## BeZn2S3 [Imm2]
r2SCAN+D3(BJ)-ATM results
V/N: 17.5 Å³/atom

## TiNi3Zn2 [P4/mmm]
DFT-PBEsol results
electrical resistivity at 300 K: 21.0 uOhm cm

## Hf3Pd [P4/mmm]
DFT-r2SCAN results
electrical resistivity at 300 K: 44.8 uOhm cm

## NbVS3Te [P3m1]
rVV10 results
V/N: 20.9 Å³/atom

## TaRh [Pmma]
HISS results
V/N: 15.5 Å³/atom

## Na2AgBr3 [Immm]
HISS+SOC results
calculated E_gap: 4.08 eV

## BaCdOPo [P63mc], under biaxial strain of +0.75% in the (10-10) plane
DFT-r2SCAN results
ΔE vs. the undeformed cell: 0.605 meV per atom
mean biaxial stress (tension positive): 0.421 GPa

## Ta2PtAl3 [R-3m]
DFT-PBEsol results
min. optical phonon freq. at Γ (imag. as negative): 89.39 cm-1
basal-plane resistivity due to electron-phonon scattering at 300 K: 21.94 uOhm cm
c-axis resistivity due to electron-phonon scattering at 300 K: 16.06 uOhm cm
λ: 0.249
mean free path of electrons at 300 K: 8.482 nm

## YGe3 [Pm-3m]
DFT (LDA) results
K_0: 88 GPa

## Ta6O [C2/m], 15 GPa
DFT-PBEsol results
min. optical phonon freq. at Γ (imag. as negative): 98.21 cm-1

## BaPbMgO2Br2 [Cm]
DFT-PBEsol results
min. optical phonon freq. at Γ (imag. as negative): 63.31 cm-1
average high-frequency dielectric constant: 4.402
isotropically averaged refractive index n(λ → ∞): 2.098

## InGa2 [R-3m]
DFT (LDA) results
density of states within about 0.2 eV of the Fermi energy: 0.386 states/eV per atom
average band velocity magnitude at E_F: 11.03 10⁵ m/s

## Ag2Al2STeSe2 [C2]
DFT-PBEsol results
min. optical phonon freq. at Γ (imag. as negative): 27.15 cm-1

## SnSi3 [R3m], under biaxial strain of +1.6% in the (0001) plane
DFT-HSE06 results
calculated minimum direct band gap: 0.791 eV

## ZrCuPdAl [F-43m]
DFT-PBEsol results
min. optical phonon freq. at Γ (imag. as negative): 106.7 cm-1
λ: 0.566
mean free path of electrons at 300 K: 4.153 nm

## CoMn3B2 [Fmm2]
DFT-HSE06 results
remark: doubtful
V/N: 10.4 Å³/atom

## MgHf3O4 [Pm-3m]
DFT-r2SCAN results
V/N: 11.5 Å³/atom

## SrSb [Immm]
DFT-r2SCAN results
D_calc: 4.358 g/cm³
nearest-neighbor distance averaged over all atoms: 3.123 Å
lattice constant a: 4.944 Å
unit cell dimension b: 7.128 Å
c-axis length: 9.056 Å
average first-shell bond length around the Sb site: 2.883 Å

## Mg6GaSn [Amm2]
DFT (LDA) results
density of states within about 0.2 eV of the Fermi energy: 0.324 states/eV per atom

## Ca2LaNbO6 [I4/m]
DFT-r2SCAN results
remark: doubtful
harmonic mean of the directional hole effective masses: 1.619 m0

## Zn3HgS2Se2 [C2]
DFT-r2SCAN results
CBM effective mass: 0.13 m0

## Cd3ZnSe3Te [P3m1]
PET-MAD-S 1.6 (machine-learned potential) results
V/N: 28.8 Å³/atom

## LiLaAg2P2 [P-3m1]
MACE-MPA-0 (machine-learned potential) results
modulus of rigidity (Hill average): 32.44 GPa
Young's modulus (Voigt–Reuss–Hill average): 85.29 GPa
elastic stiffness constant C11: 141.6 GPa
elastic stiffness constant C12: 57.95 GPa
elastic stiffness constant C13: 45.41 GPa
elastic stiffness constant C33: 114.9 GPa

## rhombohedral perovskite KNbO3, under biaxial strain of +1% in the (10-10) plane
DFT-PBEsol results
remark: without LO-TO splitting
top zone-centre optical mode: 584 cm-1
expt.: unstrained KNbO3 (R3m): highest zone-centre phonon 600 cm⁻¹ (A1(TO) frequency)